First-principles data

| Crystal | Space group | System | Method | Remark | Result | expt. |
|---|---|---|---|---|---|---|
| B20 nickel monosilicide | - | - | PET-OMat-S (machine-learned potential) | - | energy relative to the Pnma phase 79.45 meV per atom | - |
| beta-Ge3N4 | P63/m | - | HSE06@PBE | - | theoretical energy gap 3.28 eV | - |
| ordered Sn0.75Ge0.25O2 | Immm, No. 71 | +1.5% strain applied along the [010] axis | rigid-ion Morse (force field) | - | cell volume per atom 11.4 Å3/atom | - |
| CoPtNi2 intermetallic | P4mm, No. 99 | - | EAM (force field) | - | lowest zone-centre optic mode frequency (negative when imaginary) 104.2 1/cm | - |
| Cu4SiCO6 | C2 | at 4 GPa | PBE | - | cell volume per atom 13.7 Å3/atom | - |
| orthorhombic tridymite (silicon(IV) oxide) | C222_1, No. 20 | -1% strain applied along the [010] axis | PBE+D3 | - | conduction-band effective mass 0.56 m_0 | SiO2 (amorphous): electron mass = 0.5 m_e (film, tunnelling effective mass, thermally grown thin oxide, Fowler-Nordheim tunnelling) |
| wurtzite cadmium(II) selenide | P6_3mc, No. 186 | -2% strain applied along the [0001] axis | PBE | - | cell volume per atom 29.7 Å3/atom | unstrained CdSe (P63mc): volume = 28.05 Å³/atom (diffraction) |
| SrSc2NbO6 | R32 | - | PBE | - | mean density of states in a window of roughly ±0.2 eV centred on EF 0.486 states/eV per atom | - |
| dipalladium silicide | P6_3/mmc, No. 194 | at 20 gigapascals | PBEsol | - | mean density of states in a window of roughly ±0.2 eV centred on EF 0.394 states/eV per atom | - |
| In3GaAs4 | R3m | - | r2SCAN | - | cell volume per atom 27.1 Å3/atom | - |
| cobalt hafnium zirconium silicide Co4HfZrSi4 | C2/m, No. 12 | under biaxial strain of +2% in the (100) plane | PBE | - | cell volume per atom 13.8 Å3/atom | - |
| tungsten(IV) sulfide | - | freestanding sheet, in-plane εxx = εyy = +2% | PBEsol | - | conduction band minimum below the vacuum level 4.00 eV | - |
| CuAu-type In0.5Ga0.5P | - | under uniaxial strain of +1.5% in the [110] direction, other dimensions fixed | HSE06@PBE | - | theoretical energy gap 1.62 eV | In0.5Ga0.5P (phase not stated): band gap = 1.83 eV (p-type) |
| AgNi5Sn2 | Pm | - | LDA | - | mean density of states in a window of roughly ±0.2 eV centred on EF 0.598 states/eV per atom | - |
| CdZn5S5Se | P3m1 | +1% biaxial strain in the (11-20) plane | PBE | - | energy relative to the unstrained structure 1.415 meV per atom; mean biaxial stress (tension positive) 1.152 GPa | - |
| yttrium trichloride | - | freestanding sheet | PBE | - | conduction band minimum below the vacuum level 3.27 eV | - |
| strontium calcium ruthenium oxide SrCaRu2O6 | Imm2, No. 44 | +2% strain applied along the [100] axis | PBEsol | - | d_max from O to its first coordination shell 1.989 Å; mean transverse strain ε_trans -0.597 % | - |
| tungsten molybdenum silicide WMoSi | P3m1, No. 156 | - | PET-OMat-S (machine-learned potential) | - | formation enthalpy 0.18 eV atom⁻¹ | - |
| titanium tungsten nickel silicide TiWNi2Si4 | P2/m, No. 10 | at 4 gigapascals | PBE | - | d_max from Ni to its first coordination shell 2.456 Å; volumetric change -2.465 % | - |
| cobalt nickel silicide Co3NiSi4 | R3, No. 146 | - | LDA | doubtful: it includes the strain energy of another functional's geometry | formation enthalpy -0.74 eV atom⁻¹ | - |
| lutetium yttrium aluminum oxide LuYAl2O6 | P4/mmm, No. 123 | at 8 gigapascals | MACE-MPA-0 (machine-learned potential) | - | cell volume per atom 9.6 Å3/atom | - |
| Ni3Pt intermetallic | Pm-3m, No. 221 | constrained to the Ni3Fe lattice | r2SCAN | doubtful | net magnetization 0.65 μ_B/atom | unstrained Ni3Pt (Cu3Au type, Pm-3m): saturation moment per atom = 0.415 μB (0 K, ordered state) |
| rock-salt lead monoselenide | - | - | PBEsol | without LO-TO splitting | highest-frequency Γ mode without LO–TO splitting 50 1/cm | zone-centre TO phonon = 44 cm⁻¹ (NaCl type, 77 K) |
| ordered Sn0.5Si0.5O2 | I4_1/amd, No. 141 | - | PBEsol | - | theoretical minimum direct energy gap 2.261 eV | - |